Simulation summary

* Co₂LuGe₂ in I4/mmm: MACE-MPA-0 (machine-learned potential) (remark: without LO-TO splitting) top optical phonon 269 cm⁻¹
* GaB2N2P in I-4m2, -1.2% biaxial strain in the (001) plane: PBEsol (remark: without LO-TO splitting) top optical phonon 942 cm⁻¹
* NiPd₂RuGe₂ in P-4m2: PBEsol (remark: without LO-TO splitting) top optical phonon 286 cm⁻¹
* AuYO₂ in R-3m: PBEsol (remark: without LO-TO splitting) top optical phonon 660 cm⁻¹
* Ni₅Pd in P-6m2: PET-OMat-S (machine-learned potential) (remark: without LO-TO splitting) top optical phonon 284 cm⁻¹
* MoV₄C₄ in I4/m: HSE06 (remark: without LO-TO splitting) top optical phonon 762 cm⁻¹
* SnAu₂MgTe₄ in I-4: r2SCAN (remark: without LO-TO splitting) top optical phonon 245 cm⁻¹
* MoWSiGe₃ in Cm, -1% uniaxial strain along [100]: PBEsol (remark: without LO-TO splitting) top optical phonon 355 cm⁻¹
* perovskite potassium magnesium trifluoride: PBEsol (remark: without LO-TO splitting) top optical phonon 469 cm⁻¹ [measured: highest zone-centre phonon 456.7 cm⁻¹ (single crystal, infrared reflectivity at room temperature)]
* AlGaIn₂P₄ in Pm, -2% uniaxial strain along [010]: PBEsol (remark: without LO-TO splitting) top optical phonon 420 cm⁻¹
* BiNa₅F₈ in C2/m: SevenNet-0 (machine-learned potential) (remark: without LO-TO splitting) top optical phonon 393 cm⁻¹
* SnInNaF₆ in P312, -0.5% biaxial strain in the (0001) plane: r2SCAN (remark: without LO-TO splitting) top optical phonon 545 cm⁻¹